How well do first-principles methods describe cubic KMnF3?

Curie-Weiss temperature: calculated: r²SCAN+U -134 K; r²SCAN+U fit to orders -134 K | experiment: -158 K (single crystal, Curie-Weiss fit above 200 K, magnetic susceptibility)
Bulk modulus: calculated: optB86b-vdW 65 GPa; revTPSS 63.5 GPa; DFT-PBE 60.86 GPa; SCAN 72.9 GPa; DFT (LDA) 83 GPa; DFT-PBEsol 69.4 GPa; PBE0 66.4 GPa; DFT (r2SCAN) 69.9 GPa; PET-OMat-S+D3(BJ) (machine-learned potential) 64.68 GPa; r²SCAN+rVV10 72.7 GPa; vdW-DF-cx 64.6 GPa; hybrid DFT (HSE06) 66.4 GPa; r²SCAN0 74 GPa; RPA, on the r²SCAN+U structure 71.2 GPa | experiment: 64.89 GPa (cubic perovskite, 298 K, adiabatic, from single-crystal elastic constants, ultrasonic pulse); 64.9 GPa (adiabatic); 64 GPa (cubic perovskite, 298 K, Murnaghan equation of state fit, X-ray diffraction under pressure)
C12: calculated: B3LYP 40 GPa; rev-vdW-DF2 41.7 GPa; DFT (r2SCAN) 41.3 GPa; rVV10 43.7 GPa; hybrid DFT (HSE06) 40 GPa; DFT-PBE 38.58 GPa; HSE06+D3 40.8 GPa; RPBE 34.3 GPa; PBE0 39.9 GPa; DFT-PBEsol 44.03 GPa; PET-OMat-S+D3(BJ) (machine-learned potential) 37.1 GPa; PBE+D3 39.4 GPa; MS2 42.3 GPa; DFT (LDA) 52.2 GPa | experiment: 40.5 GPa (perovskite, single crystal, 298 K, Brillouin light scattering); 39.7 GPa (perovskite, 293 K, sound velocity)